First-principles data

Li4Co5O10 (space group R-3m, no. 166) was studied in r²SCAN+U, where its density equals 5.06 g/cm^3 and its decomposition energy (negative if stable) equals 40 meV per atom. Tl2AlCrF6 (space group I4/mmm, no. 139) (transition: Néel) was studied in r²SCAN linear response, Monte Carlo, where its Néel temperature from linear-response theory equals 44 K. Within HSE06 hybrid DFT, CsAuC2 (space group P42/mmc, no. 131) is found to have a heat of formation of 0.17 eV atom⁻¹. RbLuHfO4 (space group Pmc21, no. 26) (compare: mixture) was studied in LDA against the same mixture, where its energy above the competing phase assemblage in the local-density approximation equals 23 meV per atom. MoPoCl2 (space group C2/m) (bands: r2scan) was studied in constrained RPA (on r²SCAN's bands without spin), where its partially screened Coulomb interaction U of the frontier d bands (cRPA) equals 2.1 eV, its on-site exchange interaction J of the frontier d bands in the constrained random-phase approximation equals 0.28 eV, its correlation strength U/W of the frontier d bands from constrained RPA equals 1.53 and its ratio of the intersite electron-transfer energy cost to the hopping-induced orbital broadening equals 2.17. Within r²SCAN+rVV10, KNi2O3 (space group R-3m, no. 166) is found to have a calculated E_g of 0.00 eV. La6MgZr6F44 (space group F-43m) was studied in a learned potential, on a structure that the potential relaxed and DFT didn't, where its V_MLIP (MLIP-relaxed geometry, not DFT-relaxed) equals 19.51 A^3/atom, its ΔE_f with both energy and relaxation from an ML potential instead of DFT equals -4.111 eV atom⁻¹ and its MLIP energy above competing phases (MLIP-relaxed structure, no DFT relaxation) equals 83 meV per atom. Within r2SCAN meta-GGA, Hf2BeB3 (space group P63/mmc) is found to have a heat of formation of -0.85 eV atom⁻¹. Hf2ZrN4 (space group Cmcm, no. 63) was studied in r²SCAN+rVV10, where its net spin moment equals 0.00 μ_B/atom. UCoSi2 (space group Cmcm, no. 63) was studied in r2SCAN meta-GGA, where its net spin moment equals 0.00 μ_B/atom. Ni2SbTe2 (space group P63/mmc, no. 194) was studied in DFT (PBE), where its average volume per atom equals 21.7 A^3/atom. When Ni2SbTe2 (P63/mmc) is measured, the volume is 20.63 Å³/atom (diffraction). BeNi2F9 (space group P1) was studied in r²SCAN+U, where its calculated E_g equals 0.83 eV. Cr3Si-type Ti3Pt was studied in r2SCAN meta-GGA, where its heat of formation equals -0.69 eV atom⁻¹. S2O4Cl2 (space group P1) was studied in rev-vdW-DF2, where its average volume per atom equals 19.9 A^3/atom. Within r2SCAN meta-GGA, Ba6Ni5O15 (space group R32, no. 155) (remark: the magnetic order is undecided) is found to have a net spin moment of 0.00 μ_B/atom. Ca2SnO4 (space group Pbam, no. 55) was studied in r2SCAN meta-GGA, where its net spin moment equals 0.00 μ_B/atom.